First-principles data

Calculations on 2H-WTe2 [P63/mmc] with LDA yield a theoretical E_gap of 0.7 eV. Experimentally, WTe2 (1T' monolayer, Pmn21) has a band gap of 0.06 eV (monolayer, film, ARPES).
With PBE, we obtain for ZnTe [Cmcm] (constrained to the MnTe lattice) a theoretical E_gap of 0.0 eV. Experiment gives unstrained ZnTe (sphalerite, F-43m) a band gap of 2.25 eV (at Γ).
Calculations on ordered W0.5Mo0.5STe [P3m1] (+1.5% (0001) biaxial strain) with r2SCAN+rVV10 yield a theoretical E_gap of 0.2 eV.
With r2SCAN, we obtain for Hf2TiWSi8 [C222] (+1.12% shear strain between [001] and [100]) a theoretical E_gap of 0.0 eV.
With PBEsol+SOC, we obtain for SO3 [R-3c] a theoretical E_gap of 1.5 eV.
Calculations on TiMoS2Te2 [P-6m2] (-0.75% (0001) biaxial strain) with PBE+D3(BJ) yield a theoretical E_gap of 0.0 eV.
Calculations on CoIrSi4 [P4/mmm] (constrained to the CoNiSi4 lattice) with optB88-vdW yield a theoretical E_gap of 0.0 eV.
Calculations on BaPbHf2O6 [P4/mmm] (-2.4% (001) biaxial strain) with r2SCAN yield a theoretical E_gap of 4.0 eV.